Au3Ca2Ga4Ni [P-4m2, #115], (100) plane strained biaxially by +3.6% | DFT (r2SCAN) | mean in-plane stress σ∥ (positive = tensile): 3.087 GPa
CrPt3 [P63/mmc, #194] | DFT (r2SCAN) (remark: doubtful) | cell volume per atom: 15.0 Å^3/atom [expt.: CrPt3 (Pm-3m): volume 14.52 Å³/atom (diffraction)]
GeO4Zr [P21/c, #14] | DFT-PBEsol | cell volume per atom: 11.0 Å^3/atom [expt.: GeO4Zr (I41/a): volume 10.41 Å³/atom (diffraction)]
CoMn2Pd3Pt2 [Amm2, #38], fixed Mn2CoPt2Ni3 cell | DFT-PBEsol | net magnetic moment μ: 1.09 μ_B/atom
Co2LiZr2 [Immm, #71], -1% [010] uniaxial strain | DFT (r2SCAN) | distance from zirconium to the furthest atom in its first coordination sphere: 3.096 Å | average Poisson strain: 0.350 %
HgMg2Te4Zn [R3m, #160] | hybrid DFT (HSE06) | calculated direct band gap: 1.515 eV
anti-CdI2-type Ti2O [P-3m1] | DFT (r2SCAN) | cell volume per atom: 12.2 Å^3/atom
Cs3F4Tl [R3m, #160] | DFT-PBEsol | conduction-band effective mass: 0.61 m₀
AgGaOS [P21/c] | DFT (LDA) | calculated electronic band gap: 0.60 eV
Mg2Mn2S3Se [R3m], on the lattice of Mg2Cd2S3Se | DFT (r2SCAN) | net magnetic moment μ: 1.25 μ_B/atom
MoNbTaW [F-43m, #216], +0.75% [001] uniaxial strain | MS1 | cell volume per atom: 16.6 Å^3/atom
S6Sn2Zr [P-31m, #162], ordered, space group P-31m, 67% unlike pairs | HSE06+D3 | cell volume per atom: 23.7 Å^3/atom
Hf2O8SiTi [P2/m, #10] | DFT-PBEsol | calculated direct band gap: 2.208 eV
CoPd7 [I4/mmm, #139] | PET-OMat-S (machine-learned potential) (remark: without LO-TO splitting) | highest phonon wavenumber at q = 0 (without LO–TO splitting): 214 cm-1
AuRh7 [Fm-3m, #225], +1.2% [110] uniaxial strain | hybrid DFT (HSE06) | calculated electronic band gap: 0.00 eV
MgSeTe2Zn2 [P3m1, #156] | TASK | calculated electronic band gap: 1.89 eV
AuY4Zn [P4/mmm, #123] | DFT (r2SCAN) | formation enthalpy: -0.43 eV/atom
AlIn2Se2Te [Cm, #8] | HSE06+D3 | calculated electronic band gap: 1.56 eV
As2Au2BaPb [P-3m1, #164] | DFT (r2SCAN) | density of states within about 0.2 eV of the Fermi energy: 0.138 states/eV per atom
F2O9Pb2Ti4 [C2/m, #12] | DFT-PBEsol (remark: doubtful) | conduction-band effective mass: 1.74 m₀
HfNi3PdSb4Zr2 [Pm, #6], (001) plane strained biaxially by -1.6% | DFT (r2SCAN) | density of states within about 0.4 eV of the Fermi energy: 0.446 states/eV per atom | strain energy: 5.292 meV per atom | mean in-plane stress σ∥ (positive = tensile): -2.703 GPa
Al2Ni4SnY [R-3m, #166] | hybrid DFT (HSE06) | formation enthalpy: -0.46 eV/atom
Ni2PdTa3 [P4/mmm, #123] | MACE-MPA-0 (machine-learned potential) | bulk modulus B: 199 GPa
Ti2WS4Se2 [Cm] | PBEsol+DMFT | calculated electronic band gap: 0.00 eV
rhombohedral Sb2Se3 | r2SCAN+rVV10 | cell volume per atom: 27.2 Å^3/atom [expt.: Sb2Se3 (Pnma): volume 26.92 Å³/atom (diffraction)]
Ti4CoCu3 [I4mm] | SevenNet-l3i5 (machine-learned potential) (remark: without LO-TO splitting) | highest phonon wavenumber at q = 0 (without LO–TO splitting): 264 cm-1
Sc3O4Br [P4/mmm] | hybrid DFT (HSE06) | calculated electronic band gap: 3.15 eV
C8H7BrSe2 [P-1] | TASK (remark: doubtful) | hole effective mass (harmonic mean over directions): 2.427 m₀
CuPt3Zn4 [Cmcm, #63] | DFT-PBEsol | density of states within about 0.4 eV of the Fermi energy: 0.256 states/eV per atom
As3HfLaMg [P21/m, #11] | PET-MAD-S 1.6 (machine-learned potential) | cell volume per atom: 23.6 Å^3/atom
CoNi2Pt [P4/mmm, #123] | PET-OMat-S (machine-learned potential) | polycrystalline shear modulus in the Voigt-Reuss-Hill approximation: 96.31 GPa | polycrystalline Young's modulus (Hill): 245.9 GPa | elastic stiffness c11: 271.4 GPa | elastic stiffness c12: 139.8 GPa | elastic stiffness c13: 141.9 GPa | elastic stiffness c33: 260.8 GPa
OsTa5 [P4/mmm, #123] | DFT-PBEsol | density of states within about 0.2 eV of the Fermi energy: 0.684 states/eV per atom | polycrystalline shear modulus in the Voigt-Reuss-Hill approximation: 95.75 GPa | polycrystalline Young's modulus (Hill): 253.9 GPa | elastic stiffness c11: 350.9 GPa | elastic stiffness c12: 204.9 GPa | elastic stiffness c13: 184.3 GPa